Computed values

orthorhombic BaGe$_2$Sm [Cmcm] was studied in PBEsol, where its density of electronic states g(E) within roughly 0.2 eV on either side of the Fermi level equals 2.747 states/eV per atom, its spin polarisation of the electronic states near the Fermi level equals 86.88 % and its maximum local spin moment equals 5.629 μ_B.
trigonal ClCrS [P3m1] was studied in rev-vdW-DF2+SOC, where its calculated band gap equals 1.1 eV.
monoclinic O$_4$PdTc [P2$_1$/c] (in the unit cell of MnPdO$_4$) was studied in PBEsol (remark: doubtful: a missing or small moment may come from starting with too little spin, or none), where its density of electronic states g(E) within roughly 0.4 eV on either side of the Fermi level equals 0.438 states/eV per atom.
Within PET-OMAD-S (machine-learned potential), monoclinic ordered Sc$_{0.75}$Al$_{0.125}$Ga$_{0.125}$N [C2] is found to have a modulus of rigidity (Hill average) of 141.1 GPa, a Hill Young's modulus E$_H$ of 345.2 GPa, a Poisson's ratio (Voigt–Reuss–Hill average) of 0.224, a v$_L$ (polycrystal) of 9.199 km s⁻¹, a polycrystalline shear wave velocity of 5.489 km s⁻¹ and a Debye characteristic temperature from elastic data of 823.2 K.
Within HISS, tetragonal Co$_2$FeRh [I-4m2] (in the unit cell of FeIr$_2$Rh) is found to have a density of electronic states g(E) within roughly 0.2 eV on either side of the Fermi level of 0.380 states/eV per atom, a spin polarisation of the electronic states near the Fermi level of -45.33 % and a maximum local spin moment of 3.587 μ_B.
Within r2SCAN, tetragonal Ba$_2$LuO$_6$W [P4/mmm] (under uniaxial strain of +2% in the [100] direction) is found to have an atomic volume of 15 Å³/atom.
monoclinic ordered Zr$_{0.5}$Ti$_{0.5}$Se$_2$ [P2/m] (under uniaxial strain of -3% in the [010] direction) was studied in r2SCAN, where its density of electronic states g(E) within roughly 0.2 eV on either side of the Fermi level equals 0.124 states/eV per atom.
Within GW (G₀W₀@r2SCAN), cubic Ba$_4$Bi$_3$LiO$_{12}$ [Im-3m] (in the unit cell of LiBa$_4$Ta$_3$O$_{12}$) is found to have a photon energy at which the absorption coefficient reaches 10 μm⁻¹ of 3.951 eV, an optical reflectivity at a wavelength of 589 nm of 13.62 %, an optical constant n at 589 nm of 2.170, a k at 589 nm of 0.000, an optical constant n at 193 nm of 2.163 and a k at 193 nm of 0.457.
rhombohedral MgTe$_7$Zn$_6$ [R3m] (+2.25% (11-20) biaxial strain) was studied in LAK, where its calculated E$_g$^dir equals 1.766 eV.
tetragonal EuPd$_2$Si$_2$ [P4/nmm] was studied in MACE-MPA-0 (machine-learned potential), where its elastic modulus C$_{44}$ equals 45.02 GPa, its Poisson's ratio (Voigt–Reuss–Hill average) equals 0.352, its v$_L$ (polycrystal) equals 4.321 km s⁻¹, its polycrystalline shear wave velocity equals 2.063 km s⁻¹ and its Debye characteristic temperature from elastic data equals 262.2 K. Experiment gives EuPd2Si2 (I4/mmm) a Debye temperature of 215 K (Mössbauer derived; crystalline, high temperature region, 151Eu Mössbauer).
Within LDA, tetragonal CdPd$_2$Pt$_5$ [I4/mmm] (+3.6% [001]/[100] shear strain) is found to have a density of electronic states g(E) within roughly 0.2 eV on either side of the Fermi level of 1.206 states/eV per atom.
tetragonal AgFSrTe [P4/nmm] was studied in HSE06, where its calculated E$_g$^dir equals 2.384 eV.
Within LDA, Y2TaN3O [Immm] (remark: doubtful: it includes the strain energy of another functional's geometry) is found to have a ΔE$_f$ of -2.1 eV/atom.
orthorhombic CoNi$_2$Ta [Amm2] (+3% biaxial strain in (001), no Poisson relaxation) was studied in r2SCAN, where its optical reflectivity at a wavelength of 589 nm equals 61.49 %, its optical constant n at 589 nm equals 4.725, its k at 589 nm equals 4.038, its optical constant n at 193 nm equals 1.115 and its k at 193 nm equals 2.361.
Within HSE06, hexagonal CuTe$_2$Ti$_6$ [P-62m] is found to have a ΔE$_f$ of -0.4 eV/atom.
tetragonal ordered HfIrCoIn$_{0.5}$Ga$_{0.5}$ [P-4m2] (-1% (001) biaxial strain) was studied in PET-OMat-S (machine-learned potential), where its strain energy equals 2.253 meV atom⁻¹ and its mean in-plane normal stress in the tension-positive convention equals -2.224 GPa.
HfZrSe10 [Amm2] (-1.2% biaxial strain in the (001) plane) was studied in HSE06+D3(BJ), where its strain energy equals 3.216 meV atom⁻¹ and its mean in-plane normal stress in the tension-positive convention equals -1.807 GPa.
Within r2SCAN+D3(BJ), monoclinic PtTe$_6$V$_2$ [C2/m] is found to have a calculated band gap of 0.0 eV.
Within r2SCAN, tetragonal BaCu$_2$P$_2$ [P4/nmm] (+3% (001) biaxial strain) is found to have a density of electronic states g(E) within roughly 0.2 eV on either side of the Fermi level of 0.417 states/eV per atom and a mean in-plane normal stress in the tension-positive convention of 4.171 GPa.
Hf6RhPb2 [P-62m] was studied in mTASK, where its density of electronic states g(E) within roughly 0.2 eV on either side of the Fermi level equals 0.604 states/eV per atom.
Within r2SCAN, rhombohedral Cr$_2$V$_2$W [R-3m] is found to have a density of electronic states g(E) within roughly 0.2 eV on either side of the Fermi level of 0.556 states/eV per atom, a modulus of rigidity (Hill average) of 87.85 GPa, a Hill Young's modulus E$_H$ of 235.6 GPa, an elastic modulus C$_{11}$ of 359.3 GPa, an elastic modulus C$_{12}$ of 175.1 GPa and an elastic modulus C$_{13}$ of 209.0 GPa.
orthorhombic ordered Hf$_{0.5}$Zr$_{0.5}$Ni$_4$As$_2$ [Cmmm] (+2% (100) biaxial strain) was studied in MACE-MPA-0 (machine-learned potential), where its atomic volume equals 14 Å³/atom.
tetragonal AgAlSe$_2$ [P-4m2] was studied in r2SCAN+D3(BJ), where its atomic volume equals 24 Å³/atom. Experimentally, AgAlSe2 (I-42d) has a volume of 23.83 Å³/atom (diffraction).
Within SevenNet-l3i5 (machine-learned potential), monoclinic BiCa$_2$HfO$_6$ [P2$_1$/c] is found to have an atomic volume of 14 Å³/atom.
Within r2SCAN, Ga2B2P3Sb [R3m] is found to have an atomic volume of 18 Å³/atom.
Within HSE06, orthorhombic K$_2$PdS$_2$ [Cmc2$_1$] (remark: doubtful: it includes the strain energy of another functional's geometry) is found to have a ΔE$_f$ of -1.0 eV/atom.
KScHfTiO6 [F-43m] was studied in PBEsol, where its atomic volume equals 12 Å³/atom.
Within r2SCAN, orthorhombic In$_2$O$_3$ [Cmc2$_1$] is found to have an atomic volume of 19 Å³/atom. Experimentally, In2O3 (R-3c) has a volume of 12.61 Å³/atom (diffraction).
Within LDA, monoclinic NiPS$_3$ [C2/m] (under uniaxial strain of +3% in the [100] direction, other dimensions fixed) (remark: doubtful: the gap is so narrow that the bands may be inverted) is found to have a conduction-band effective mass of 1.25 m_e.
Within r2SCAN, cubic CuPtScSn [F-43m] is found to have a density of electronic states g(E) within roughly 0.2 eV on either side of the Fermi level of 0.325 states/eV per atom, a Fermi-surface average of v$_F$ of 5.365 10⁵ m/s, a modulus of rigidity (Hill average) of 28.39 GPa, a Hill Young's modulus E$_H$ of 79.70 GPa, an elastic modulus C$_{11}$ of 146.5 GPa and an elastic modulus C$_{12}$ of 133.0 GPa.
tetragonal Co$_4$GeIr$_2$PtSi$_4$ [I4mm] was studied in r2SCAN (remark: doubtful: it includes the strain energy of another functional's geometry), where its ΔE$_f$ equals -0.3 eV/atom.
Within PBEsol, tetragonal Au$_2$InSb [P4/mmm] is found to have a lowest zone-center optical phonon frequency (negative if imaginary) of 21.59 cm⁻¹.